Compound  Space group  Case  Functional  Remark  Result  measured
LiZrTa  #194  (10-10) surface plane, film thickness 16.5 Å  optB88-vdW  -  calculated band gap 0.0 eV  -
spinel zinc aluminum selenide  -  -  DFT (r2SCAN)  -  calculated band gap 2.1 eV  ZnAl2Se4 (I-4): band gap 3.68 eV (single crystal, 10 K, direct, from A exciton series limit, E||c, excitonic reflection spectra)
ordered NiGe₀.₅Si₀.₅  #4  (100) surface plane, film thickness 13.6 Å  DFT (LDA)  -  average nearest-neighbor distance ⟨dNN⟩ 2.313 angstrom; z_max − z_min of the slab's atomic positions 12.50 angstrom; minimum interatomic distance 2.219 angstrom  -
NiPdSi2  P21  (100) surface, 13.5 Å film  DFT (PBEsol)  -  vacuum work function 4.9 eV  -
zirconium tetrachloride  #13  -  PBE+D3(BJ)  -  density ρ 2.841 g/cc; lattice constant b 7.373 angstrom; lattice parameter c 6.194 angstrom; conventional-cell β 108.7 degrees; average distance from Zr to its 6 nearest neighbors 2.497 angstrom  density 2.8 g/cm³ (monoclinic), a = 6.361, b = 7.407, c = 6.256 Å (X-ray diffraction, on the paper's own axes)
Sc2Pt3Si2  Pbam  (010) surface, 13.1 Å film  DFT (LDA)  -  density of electronic states g(E) within roughly 0.2 eV on either side of the Fermi level 0.406 states/eV per atom  -
Sn3N4  P31c  Al substituting for Sn (site 1 of 2), 1 in 12  DFT (PBEsol)  -  unit-cell parameter a 9.045 angstrom; lattice parameter c 6.524 angstrom; doped-site bond distance d_avg, averaged over the 4 nearest neighbours 1.887 angstrom; relative change in mean atomic volume -2.280 %  -
SnPtS2Se2  P3m1  neutral Se-on-Pt antisite, 24-atom cell  PBE+D3(BJ)  -  mean outward relaxation of the nearest neighbours around the defect 0.138 angstrom; largest atomic shift in the host crystal 0.167 angstrom  -
HfZrAs2  P-6m2  -  DFT (PBEsol)  -  density of electronic states g(E) within roughly 0.4 eV on either side of the Fermi level 0.338 states/eV per atom  -
FeCoNi  I4mm  -  WC  -  net spin moment 1.6 μB/atom  Fe0.3333Co0.3333Ni0.3333 (alloy, Fm-3m): saturation moment per atom 1.7 μB (5 K, SQUID magnetometry)
Zr₂TiSnN₄Cl₄  #42  -  PET-MAD-S 1.6+D3(BJ) (machine-learned potential)  -  bulk modulus 47 GPa  -
GeSi3C3Sn  R3m  (11-20) surface, 5.0 Å film  DFT (PBEsol)  -  surface formation energy 1.3 J/m²  -
Ge3Si3N8  P-6  neutral N interstitial, 28-atom cell, from the pure elements  DFT (r2SCAN)  doubtful: it includes the strain energy of another functional's geometry  formation enthalpy 5.2 eV  -
GaAl₆P₇  #8  Al-site Ti (site 3 of 6), 1/18 substitution  PET-OMat-S+D3(BJ) (machine-learned potential)  -  substitutional energy 0.9 eV  -
ordered Cs₄NBr₀.₅Cl₀.₅  #216  -  DFT (PBE)  doubtful: it includes the strain energy of another functional's geometry  ΔHf -0.2 eV atom⁻¹  -
In₂Ga₅As₇  #1  -  PBEsol+D3(BJ)  -  calculated energy gap between occupied and unoccupied states 0.000 eV  -
Ti₂HfCN₂  #139  C-site Se, 1/5 substitution  DFT (PBEsol)  -  density of electronic states g(E) within roughly 0.4 eV on either side of the Fermi level 0.375 states/eV per atom  -
Zn₂PI  #160  free-standing 2D crystal, 1 ML  PBE+D3(BJ)  doubtful  electron affinity 2.8 eV  -
ordered Zr₀.₇₅Hf₀.₂₅O₂  #38  neutral O vacancy (site 2 of 6), 24 atoms per supercell, pure elements as reference  DFT (PBE)  -  formation enthalpy 5.8 eV  -
GeCr2SiSe6  -  neutral Ge-on-Cr antisite in a sheet, 30-atom cell  DFT (LDA)  doubtful: the moment doesn't fit the electron count, so bands are partly filled on this k-mesh  calculated energy gap between occupied and unoccupied states 0.000 eV  -
CuCr₂Se₄  #141  -  DFT (PBE)  -  unit-cell parameter a 7.359 angstrom; lattice parameter c 10.40 angstrom  -
ZnS  I-4m2  under -1.2% of biaxial strain in the (001) plane  PBEsol+D3  -  calculated largest gap near EF 2.151 eV; calculated energy gap between occupied and unoccupied states 2.151 eV  unstrained ZnS (cubic, F-43m): band gap 3.67 eV (298 K)
GaAl₅N₆  #146  N-site C (site 4 of 4), 4.17% C-doped  optB88-vdW  -  net magnetic moment of the simulation cell (spin only) 1 μB; largest atomic spin magnetic moment 0.443 μB  -
ordered TiNiGe₀.₅Si₀.₅  #11  (010) surface plane, film thickness 3.7 Å  DFT (LDA)  -  density of electronic states g(E) within roughly 0.2 eV on either side of the Fermi level 0.878 states/eV per atom  -